First-principles data

Calculations on CuCoGe$_{2}$ (Pmn2$_{1}$) with PET-OMat-S (machine-learned potential) yield a volume per atom of 14.1 A^3/atom.
Calculations on La$_{3}$Si$_{2}$ (P4/mbm) with SevenNet-l3i5 (machine-learned potential) yield a volume per atom of 28.0 A^3/atom.
With GGA-PBE, we obtain for vacancy-ordered double perovskite WRb$_{2}$Cl$_{6}$ a volume per atom of 29.4 A^3/atom. When it is measured, the volume is 27.42 Å³/atom (293 K, diffraction).
Calculations on Tl$_{6}$Au$_{4}$Rb (P$\bar{6}$m2) with GGA-PBEsol yield a volume per atom of 25.5 A^3/atom.
With PET-OMat-S (machine-learned potential), we obtain for NbV$_{2}$TiSi$_{8}$ (Pmm2) (+2% biaxial strain in the (001) plane) a volume per atom of 14.2 A^3/atom.
Calculations on IrMn$_{3}$C (P$\bar{4}$m2) with GGA-PBE yield a volume per atom of 11.4 A^3/atom.
Calculations on In2PAs (P-4m2) (at 1 GPa) with TPSS yield a volume per atom of 27.3 A^3/atom.
Calculations on Cu2Sb (P4/nmm) (-0.75% biaxial strain in the (001) plane) with r²SCAN yield a volume per atom of 16.0 A^3/atom. Experimentally, unstrained Cu2Sb (P4/nmm) has a volume of 16.28 Å³/atom (diffraction).
With LDA, we obtain for Al$_{3}$GaSb$_{4}$ (Pmm2) (at 4 GPa) a volume per atom of 21.8 A^3/atom.
With r2SCAN+D3(BJ), we obtain for SrBa$_{3}$H$_{6}$N$_{2}$Se$_{12}$ (P$\bar{6}$) a volume per atom of 23.4 A^3/atom.
With GGA-PBE, we obtain for SnAg$_{2}$Au$_{2}$Sb (Pmm2) a volume per atom of 23.7 A^3/atom.
With MACE-MPA-0+D3(BJ) (machine-learned potential), we obtain for Zn2SnSiO6 (R3) a volume per atom of 10.4 A^3/atom.
With rigid-ion Morse (force field), we obtain for ZrAl$_{2}$MgO$_{6}$ (R32) (at 3 GPa) a volume per atom of 9.4 A^3/atom.
With r2SCAN+rVV10, we obtain for PbSiN$_{2}$ (P3m1) (+0.5% biaxial strain in the (0001) plane) a volume per atom of 15.3 A^3/atom.
With GGA-PBE, we obtain for Ti$_{2}$GeO$_{6}$ (C222) a volume per atom of 19.2 A^3/atom.
With PET-OMAD-S (machine-learned potential), we obtain for zinc-blende BeS a volume per atom of 14.2 A^3/atom.